Calculated properties

Within r²SCAN, the Ba-Mg compound Ba3Mg (space group #221) is found to have a volume of 51 Å³ per atom.
Within r²SCAN, CaB8O6 (space group #147) is found to have a volume of 11 Å³ per atom.
Within HSE, Cu2ZnGeO4 (space group #21) is found to have a volume of 14 Å³ per atom.
dipotassium ditelluride (K2Te2) (space group #71) was studied in r2SCAN+rVV10, where its volume equals 43 Å³ per atom. In the lab, K2Te2 (P63/mmc) shows a volume of 42.70 Å³/atom (diffraction).
the barium samarium cobalt oxide BaSmCo2O5 (space group #47) was studied in r²SCAN, where its volume equals 13 Å³ per atom.
Within r²SCAN, the sodium silver tantalum oxide NaAgTa2O6 (space group #146) is found to have a volume of 12 Å³ per atom.
LiInGeTe4 (space group #7) was studied in r2SCAN+rVV10, where its volume equals 32 Å³ per atom.
Within r2SCAN+rVV10, dirubidium pentasulfide (Rb2S5) (space group #5) is found to have a volume of 30 Å³ per atom. In the lab, Rb2S5 (P212121) shows a volume of 28.90 Å³/atom (diffraction).
Within r2SCAN+rVV10, trilithium niobate (Li3NbO4) (space group #2) is found to have a volume of 11 Å³ per atom. Experiment gives Li3NbO4 (C2/m) a volume of 9.48 Å³/atom (300 K, diffraction).
Sn4O(PO4)2 (space group #82) was studied in r2SCAN+rVV10, where its volume equals 16 Å³ per atom.
cesium bromodichloride (CsBrCl2) (space group #166) was studied in r2SCAN+rVV10, where its volume equals 32 Å³ per atom.
the lanthanum nickel phosphide La2Ni12P5 (space group #11) was studied in r²SCAN, where its volume equals 13 Å³ per atom.
Within r²SCAN, scheelite-type holmium vanadate is found to have a volume of 12 Å³ per atom. Experimentally, HoVO4 (I41/amd) has a volume of 12.98 Å³/atom (diffraction).
Within r²SCAN, the Ce-Rh-Sn compound CeRhSn (space group #189) is found to have a volume of 22 Å³ per atom.
Sc5MgCoRu (space group Cm) was studied in r²SCAN, where its volume equals 20 Å³ per atom.
Within r²SCAN, GeSi2N4 (space group #227) is found to have a volume of 9 Å³ per atom.
Within r2SCAN+rVV10, the lithium strontium phosphide Li4SrP2 (space group #166) is found to have a volume of 18 Å³ per atom.
the rubidium gallium telluride RbGaTe2 (space group #140) was studied in r2SCAN+rVV10, where its volume equals 34 Å³ per atom.
Within r2SCAN+rVV10, ilmenite-type lithium metatantalate is found to have a volume of 11 Å³ per atom. Experimentally, LiTaO3 (R3c) has a volume of 10.57 Å³/atom (293 K, diffraction).
Within r²SCAN, BaHAsO3 (space group #11) is found to have a volume of 15 Å³ per atom.
CsWO2F3 (space group Imma) was studied in r²SCAN, where its volume equals 19 Å³ per atom.
Within r²SCAN, TiSb2O5 (space group #60) is found to have a volume of 14 Å³ per atom.
BaTi2O5 (space group C2/m) was studied in r²SCAN, where its volume equals 13 Å³ per atom. Experimentally, BaTi2O5 (C2/m) has a volume of 12.68 Å³/atom (diffraction).
Within HSE, Ba2Mg(BO3)2 (space group #166) is found to have a volume of 12 Å³ per atom. Experiment gives Ba2Mg(BO3)2 (R-3m) a volume of 12.38 Å³/atom (diffraction).